Calculations on rhombohedral ordered RuSn0.25Si0.75 in R3, rhombohedral with DFT (PBEsol) (remark: doubtful: the gap is so narrow that the bands may be crossed or inverted) yield a calculated min. direct gap of 0.185 eV.
Calculations on monoclinic S10Sn3Ti2 in C2/m, monoclinic (uniaxially strained by +2.25% along [010]) with r2SCAN meta-GGA yield a calculated min. direct gap of 0.916 eV.
Calculations on CdZnSn2O6 in R3 (+1% biaxial strain in the (0001) plane, other dimensions held) with DFT (PBE) yield a calculated min. direct gap of 1.285 eV.
Calculations on diamond (carbon) (+1% isotropic strain within the (111) plane) with GW (G0W0@PBE) yield a calculated min. direct gap of 7.248 eV. In the lab, unstrained C (diamond, Fd-3m) shows a smallest direct gap of 7.4 eV (single crystal, 300 K, type IIa, optical).
With DFT (PBE), we obtain for tetragonal KLaO6Zr2 in P4/mmm, tetragonal a calculated min. direct gap of 3.260 eV.
With LDA (VWN), we obtain for ZrSnS3Se in P3m1 (at 3 GPa) a calculated min. direct gap of 1.172 eV.
Calculations on orthorhombic Br3Cs2I3Sn in Fmm2, orthorhombic (-1.2% isotropic strain within the (100) plane) with HSE06@PBE yield a calculated min. direct gap of 1.333 eV. Experiment gives unstrained Br3Cs2I3Sn (cubic, Fm-3m) a band gap of 1.43 eV.
Calculations on an ultrathin sheet of ordered In0.5Ga0.5Se (uniaxially strained by +1.6% along a shortest lattice vector) with HSE06@PBE yield a calculated min. direct gap of 2.496 eV.
With HSE06@PBE, we obtain for rhombohedral C2SiZr in R3m, rhombohedral (uniaxially strained by +1.6% along [0001]) a calculated min. direct gap of 1.774 eV.
Calculations on 1T-hafnium disulphide in P-3m1, trigonal (+3% isotropic strain within the (0001) plane) with PBE+D3(BJ) yield a calculated min. direct gap of 1.675 eV.
With PBE+D3(BJ), we obtain for monoclinic BeCd4Te8Zn3 in Pm, monoclinic ((100) in-plane biaxial strain of +2%, no out-of-plane cell relaxation) a calculated min. direct gap of 1.190 eV.
With GLLB-SC, we obtain for tetragonal BST50 in P4/mmm, tetragonal (shear strain of +2.25% between the [110] and [001] directions) a calculated min. direct gap of 3.745 eV. Experiment gives BaSrTi2O6 (alloy, Pm-3m) a smallest direct gap of 3.96 eV (film, optical transmittance).
Calculations on tetragonal HfO6Pb2Ti in P4mm, tetragonal ((110) in-plane biaxial strain of +1.6%, no out-of-plane cell relaxation) with DFT (PBEsol) yield a calculated min. direct gap of 2.782 eV.
With r2SCAN meta-GGA, we obtain for TiO2(B) in C2/m a calculated min. direct gap of 3.401 eV. As measured, TiO2 (anatase, I41/amd) has a smallest direct gap of 3.5 eV.
With PBE+D3(BJ), we obtain for BiSbS3 in R3m a calculated min. direct gap of 0.393 eV.
With HSEsol, we obtain for ideal β-cristobalite silicon dioxide a calculated min. direct gap of 7.172 eV. In the lab, SiO2 (P42/mnm) shows an optical gap of 8.75 eV (single crystal, 290 K, optical absorption threshold).